Calculated properties

orthorhombic SnO2 in Pbca, (010) face, 9.7 Å thick layer / HSE03 / calculated smallest direct gap 3.078 eV; vs experiment: SnO2 (P42/mnm): band gap 3.6 eV (n-type)
Sr2PbO4-type Cd2SnO4, (010) face, 5.0 Å thick layer / PBE+D3 / calculated smallest direct gap 0.933 eV
CdTe, (110) face, 11.4 Å thick layer / DFT (PBEsol) / calculated smallest direct gap 1.275 eV; vs experiment: bulk CdTe (F-43m): band gap 1.56 eV (bulk)
monoclinic ordered GeS0.5Te0.5 in Cm, (010) face, 8.1 Å thick layer / DFT (PBE) / calculated smallest direct gap 1.113 eV
cubic BAs / PBE0@PBE / calculated smallest direct gap 4.760 eV; vs experiment: smallest direct gap 4.12 eV (zinc blende, 300 K, spectroscopic ellipsometry)
monoclinic BiSbSTe2 in C2/m, nanosheet, 1 monolayer / DFT-LDA / calculated smallest direct gap 1.101 eV
trigonal SrCd2P2 in P-3m1, (0001) face, 22.0 Å thick layer / HSE06@PBE / calculated smallest direct gap 1.377 eV; vs experiment: SrCd2P2 (P-3m1): band gap 1.29 eV (a direct gap, at 298 K, by photoluminescence, on a powder)
rhombohedral In2CO in R3m, (11-20) face, 3.7 Å thick layer / DFT (PBE) / calculated smallest direct gap 1.115 eV
wurtzite InN in P63mc, (10-10) surface, 9.2 Å film / HSEsol / calculated smallest direct gap 1.012 eV; vs experiment: bulk InN (P63mc): band gap 0.7 eV (300 K, direct)
trigonal ordered Cd0.5Zn0.5O in P3m1, (11-20) face, 5.2 Å thick layer / DFT (PBE) / calculated smallest direct gap 1.129 eV
CuPt-ordered In0.5Ga0.5As, (11-20) face, 10.6 Å thick layer / DFT (PBE) / calculated smallest direct gap 0.709 eV; vs experiment: bulk In0.5Ga0.5As (alloy, F-43m): band gap 0.75 eV
vacancy-ordered double perovskite Cs2SnCl6, (110) face, 7.3 Å thick layer / HSE06@PBE / calculated smallest direct gap 4.318 eV; vs experiment: bulk Cs2SnCl6 (vacancy-ordered double perovskite, Fm-3m): band gap 3.9 eV
rhombohedral LiAlS2 in R3m, (11-20) face, 11.3 Å thick layer / HSE06 hybrid DFT / calculated smallest direct gap 3.488 eV
orthorhombic ordered Sc0.5In0.5N in Cmmm, (010) face, 18.3 Å thick layer / DFT (PBE) / calculated smallest direct gap 0.865 eV
Nb3Br8 in R-3m / DFT (PBE) (remark: doubtful: the gap is so narrow that the bands may be crossed or inverted) / calculated smallest direct gap 0.062 eV; vs experiment: optical gap 0.37 eV (layer-dimerized low-temperature phase, single crystal, FTIR transmission spectroscopy)
orthorhombic GeSi5 in Imm2, (100) face, 7.8 Å film with H-terminated surfaces / SCAN / calculated smallest direct gap 1.464 eV